First-principles data

We ran DFT (PBE) on an atomically thin sheet of WNbTe3S (remark: doubtful: it includes the strain energy of another functional's geometry) and found that its formation energy is -0.36 eV/atom.

When the (100) surface plane of rutile MgF2 (film thickness 9.3 Å) is calculated with PET-MAD-S 1.6 (machine-learned potential), the surface energy σ is 0.87 J/m2.

When Ti2Pt2GeSi (R3m) is calculated with HSE03, the theoretical E_g^dir is 1.855 eV.

When a thin (110)-oriented layer of Cd2As2O7 (thickness ~11 Å, S replacing the outermost O atoms) is calculated with DFT (PBEsol), the IP is 6.83 eV.

We ran rev-vdW-DF2 on Sb substituting for S (site 5 of 7) in W3NbS7Se (P3m1) (14.3% Sb) and found that its density of states within about 0.4 eV of the Fermi energy is 0.357 states/eV per atom.

We ran DFT (PBEsol) on anatase TiO2 (I41/amd) and found that its unit cell dimension a is 3.779 angstrom, its cell length c is 9.562 angstrom, its density ρ is 3.885 g/cm³, its average nearest-neighbor distance is 1.932 angstrom and its shortest interatomic contact is 1.932 angstrom. Experimentally, it has a = 3.784, c = 9.507 Å (anatase) and a density of 3.9 g/cm³ (anatase).

When Ta substituting for W in WMoSe2Te2 (P3m1) (1 in 4) is calculated with SevenNet-l3i5 (machine-learned potential) (remark: doubtful: it includes the strain energy of another functional's geometry), the ΔE_sub is -0.52 eV.

We ran DFT-LDA on a neutral Al vacancy (4-fold site) in Al2NP (P3m1) (36-atom cell, from the pure elements) (remark: doubtful: it includes the strain energy of another functional's geometry) and found that its defect formation energy is 2.85 eV.

We ran rSCAN on the (100) surface plane of ferroelectric orthorhombic ZrO2 (film thickness 7.9 Å) (remark: doubtful: a label or description may not fit the structure that was computed) and found that its conduction band minimum below the vacuum level is 3.68 eV. Experiment gives ZrO2 (phase not stated) an electron affinity of 2.4 eV.

When a thin (100)-oriented layer of HfSi (thickness ~14 Å, Pd replacing the outermost Hf atoms) is calculated with r2SCAN meta-GGA, the work function φ is 4.78 eV.

We ran HSE03 on the (010) surface plane of AlScN2 (C2/m, no. 12) (film thickness 7.6 Å) and found that its theoretical E_g^dir is 1.691 eV.

When the (110) surface of L10 PtZn (P4/mmm) (6.1 Å film) is calculated with MACE-MPA-0 (machine-learned potential), the surface energy σ is 1.47 J/m2.

When a neutral Al vacancy in AlInScN3 (P3m1, no. 156) (periodic cell with 24 atoms) is calculated with HSEsol (remark: doubtful: the moment doesn't fit the electron count, so bands are partly filled on this k-mesh), the theoretical widest band gap in the vicinity of the Fermi level is 1.560 eV, the theoretical occupied-unoccupied gap is 0.000 eV, the total spin moment m_s of the cell is 2.249 μ_B and the maximum site-projected spin moment is 0.429 μ_B.

We ran DFT (PBE) on the (11-20) surface of InGaPSb (R3m) (8.6 Å film) and found that its IP is 4.80 eV.

When the (100) surface plane of ZnMgO2 (Pmn21, no. 31) (film thickness 5.0 Å) is calculated with PBE+D3 (remark: doubtful: it includes the strain energy of another functional's geometry), the surface energy σ is 1.45 J/m2.

When Hf2Ge (I4/mcm, no. 140) is calculated with DFT-LDA, the theoretical band-gap energy is 0.00 eV. Experiment gives Hf2Ge (I4/mcm) a band gap of 0 eV (metallic, no gap).

When SnInO3Br (Pmmm, no. 47) is calculated with DFT (PBEsol), the density of states within about 0.4 eV of the Fermi energy is 0.107 states/eV per atom.

When an atomically thin sheet of GeSb2Se4 (R3m, no. 160) (1 ML) is calculated with rev-vdW-DF2 (remark: doubtful), the conduction band minimum below the vacuum level is 5.74 eV.

When the (11-20) surface plane of In2PSb (R3m, no. 160) (film thickness 6.6 Å) is calculated with DFT (PBEsol), the average nearest-neighbor distance is 2.609 angstrom, the film thickness (nucleus to nucleus) is 5.206 angstrom and the shortest interatomic contact is 2.514 angstrom.

When CdZnCl4 (C2/m) is calculated with DFT (PBEsol), the effective mass of electrons is 0.36 m_0.

We ran rev-vdW-DF2 on Bi2MnTe4 (R-3m, no. 166) (+3% biaxial strain in the (0001) plane) and found that its maximum site-projected spin moment is 4.197 μ_B. Measurements on unstrained Bi2MnTe4 (R-3m) find an ordered moment of 4.04 μB (for Mn, 10 K, neutron powder diffraction).

We ran DFT (PBEsol) on the (010) surface plane of Al5Cu4Ag (Cm, no. 8) (film thickness 4.1 Å) and found that its theoretical band-gap energy is 0.00 eV.

When Ni4Pt (C2/m, no. 12) is calculated with EAM (force field), the mean atomic volume is 11.3 Å³ per atom.

When Ge2Si2C (R3m) is calculated with GFN1-xTB (tight binding), the bulk elastic modulus is 90 GPa.